{"compound": "GeSi11", "space_group": "Pmm2", "system": "+3% uniaxial strain along [010]", "method": "GFN1-xTB (tight binding)", "electron effective mass m* [m₀]": 0.42}
{"compound": "Sn2CO6", "space_group": "C222", "method": "r2SCAN+D3(BJ)-ATM", "remark": "doubtful", "hole effective mass (harmonic mean over directions) [m₀]": 5.161}
{"compound": "ordered Al2Hf0.5Ti0.5O5", "space_group": "Amm2", "system": "biaxially strained by +2.4% in the (001) plane, cell otherwise fixed", "method": "PBEsol", "hole effective mass (harmonic mean over directions) [m₀]": 1.077, "elastic strain energy [meV/atom]": 15.33, "average in-plane stress (tensile positive) [GPa]": 9.569}
{"compound": "Ba2O6ScTa", "space_group": "P4/mmm", "method": "SevenNet-l3i5 (machine-learned potential)", "lowest zone-center optical phonon frequency (negative if imaginary) [cm-1]": -122.2}
{"compound": "BSb", "system": "nanosheet", "method": "LDA (VWN)", "remark": "doubtful", "DOS within ~0.2 eV of E_F [states/eV per atom]": 0.420}
{"compound": "CdCl2-type Cl2Ni", "space_group": "R-3m", "method": "LDA", "largest local magnetic moment (spin contribution) [μ_B]": 1.416, "expt.": "ordered moment = 2.11 μB (for Ni)"}
{"compound": "AsBi4", "space_group": "I4/mmm", "method": "MACE-MPA-0 (machine-learned potential)", "remark": "doubtful: it relaxed to a cell whose proportions differ from the given one's by over 8%", "ΔE_f [eV/atom]": 0.15}
{"compound": "Cs6S6SnZn", "space_group": "Cm", "method": "PBE0@PBE", "theoretical minimum direct energy gap [eV]": 3.809}
{"compound": "ordered In0.625Ga0.125Al0.25As0.75Sb0.25", "space_group": "Pm", "method": "r²SCAN", "mean atomic volume [Å³/atom]": 27.9}
{"compound": "CoHf2Ru3Si4", "space_group": "C222", "method": "MACE-MPA-0 (machine-learned potential)", "ΔE_f [eV/atom]": -0.73}
{"compound": "Ag2GePbSe4", "space_group": "I-4", "method": "HSE06@PBE", "theoretical minimum direct energy gap [eV]": 1.611}
{"compound": "P2Pd", "space_group": "C2/c", "system": "+0.5% isotropic strain within the (001) plane", "method": "PBE", "hole effective mass (harmonic mean over directions) [m₀]": 0.836}
{"compound": "S2Sb2Te", "space_group": "I4/mmm", "system": "pressurized to 8 GPa", "method": "PET-OMat-S (machine-learned potential)", "lowest zone-center optical phonon frequency (negative if imaginary) [cm-1]": -32.00}
{"compound": "ordered Hf0.2Ti0.8N", "space_group": "I4/m", "system": "uniaxial strain ∥ [100]: -1.6%", "method": "PBE", "unit-cell edge length c [angstrom]": 4.339, "calculated density [g/cm^3]": 7.316, "average nearest-neighbor distance [angstrom]": 2.102, "minimum first-shell distance around N [angstrom]": 2.073, "longest N–neighbour distance in the first coordination sphere [angstrom]": 2.192, "average lateral strain [%]": 0.330}
{"compound": "AlBN2", "space_group": "P3m1", "method": "PBE", "mean atomic volume [Å³/atom]": 8.4}
{"compound": "GeO7SnY2", "space_group": "Cm", "method": "PBE", "calculated density [g/cm^3]": 4.735, "average nearest-neighbor distance [angstrom]": 1.923, "unit cell dimension a [angstrom]": 6.916, "cell length b [angstrom]": 9.435, "unit-cell edge length c [angstrom]": 5.277, "cell angle beta (conventional cell) [°]": 101.4}
{"compound": "AlCu", "space_group": "Pm-3m", "method": "AM05", "theoretical electronic band gap [eV]": 0.00, "expt.": "AlCu (body-centered orthorhombic): band gap = 0 eV (metallic, no gap)"}
{"compound": "CoCs2Li3O4", "space_group": "Ibam", "method": "PBE+U", "magnetic moment per atom [μB/atom]": 0.00}
{"compound": "ordered Zr0.2Ti0.8N", "space_group": "R-3m", "method": "GFN1-xTB (tight binding)", "bulk elastic modulus [GPa]": 236}
{"compound": "wurtzite GaAs", "space_group": "P63mc", "method": "LDA", "mean atomic volume [Å³/atom]": 22.1, "expt.": "GaAs (F-43m): volume = 22.59 Å³/atom (diffraction)"}
{"compound": "C2PtRb2", "space_group": "P-3m1", "method": "r²SCAN", "calculated density [g/cm^3]": 4.930, "average nearest-neighbor distance [angstrom]": 2.164, "unit cell dimension a [angstrom]": 5.400, "unit-cell edge length c [angstrom]": 5.203, "⟨d⟩ from the Rb site to its 3 NNs [angstrom]": 3.158, "expt.": "a = 5.369, c = 5.224 Å (diffraction)"}
{"compound": "EuGa2Ge4", "space_group": "Cmcm", "method": "PBE+U", "ΔE_f [eV/atom]": -0.23}
{"compound": "O4TiV", "space_group": "I-4m2", "method": "PBE", "remark": "doubtful: differences from other cells or methods may come from unequal k-meshes, smearings or other settings", "spin polarization ratio near the Fermi energy [%]": 95.46}
{"compound": "Bi2K2Mn2O7", "space_group": "P-3m1", "method": "r²SCAN", "magnetic moment per atom [μB/atom]": 0.61}